HSEsol predicts that wolframite-type ScNbO4 has a computed direct band gap of 5.022 eV. Experimentally, it has a band gap of 4.8 eV (monoclinic wolframite-type, powder, UV-vis diffuse reflectance).

PBEsol gives trigonal MgIn2HfO6 [P-3m1, No. 164] (+2.25% strain along [11-20], no Poisson relaxation) an energy difference ΔE with respect to the unstrained lattice of 3.888 meV per atom and a stress along the uniaxial loading direction (positive for tension) of 4.353 GPa.